Computed values

RPA, on RPBE's structures run on NiIrSi [No. 216], (111) face, sites: 1 finished: RPA adsorption energy of H = -0.42 eV, ΔE_ads of CO at the RPA level = -1.41 eV, RPA relative adsorption energy E_ad(H) − E_ad(CO) = 0.99 eV
DFT-r2SCAN run on ordered Ga1.5Al0.5O3 [No. 148] finished: ρ_calc = 5.90 g cm⁻³, signed distance to the hull of all other phases (positive above) = 21 meV per atom, cohesive energy per atom = 5.29 eV per atom
DFT-r2SCAN run on Sc2O2(TeO3) [No. 14], (11-1) face finished: E_surf = 0.78 J/m²
DFT-r2SCAN run on chromium monoarsenide [No. 194] finished: largest site-resolved magnetic moment = 2.83 μ_B, E(lowest non-FM order) − E(FM) = -25 meV per magnetic atom; vs measured: CrAs (orthorhombic MnP-type, Pnma): ordered moment 1.7 μB (powder, for Cr, neutron diffraction)
DFT-r2SCAN run on ordered CsSe0.5S0.5 [No. 157], (2-1-11) face finished: E_surf = 0.21 J/m²
DD-r2SCANH with spin-orbit coupling run on garnet-type Ca3In2Ge3O12 finished: bandgap difference (lowest direct − fundamental, DD-r2SCANH) = 0.00 eV
DFT-r2SCAN run on Ca2CrNbO6 [No. 14] finished: computed energy gap = 1.98 eV
DFT-r2SCAN run on Lu4InN3 [No. 194], (0001) face (remark: on the Lu side of (0001), nearest to Lu) finished: kinetic barrier to dissociative adsorption of H2 gas with the r2SCAN meta-GGA = 0.197 eV, r²SCAN transition state energy for dissociative chemisorption of H2 = 0.20 eV